r2SCAN predicts that a ZrFe4Al(111) slab (F-43m) has a surface energy of 2.11 J/m2.
r2SCAN+rVV10 gives a RbPdCd3(101) slab (Imma) (remark: perhaps lowered by a distortion) a surface energy of 0.60 J/m2.
r2SCAN predicts that 6H-RbMgF3 has a volume of 13.9 Å³/atom.
optB86b-vdW predicts that Sn2O3 (P2_1/c) has a density of 6.19 g/cm³ and an energy above competing phases of 2 meV/atom.
r2SCAN+U+rVV10 gives BiGaO3 (Pnma) a bulk modulus of 190 GPa.
r2SCAN gives the (041) surface of Fe5Ir7 (Cmmm) a work function of 4.84 eV.
r2SCAN gives Cu4Zn3Ga2 (P4/mmm) a volume of 13.4 Å³/atom.
PBEsol gives WC-type NbN a volume of 10.7 Å³/atom. Measurements on it find a volume of 10.44 Å³/atom (diffraction).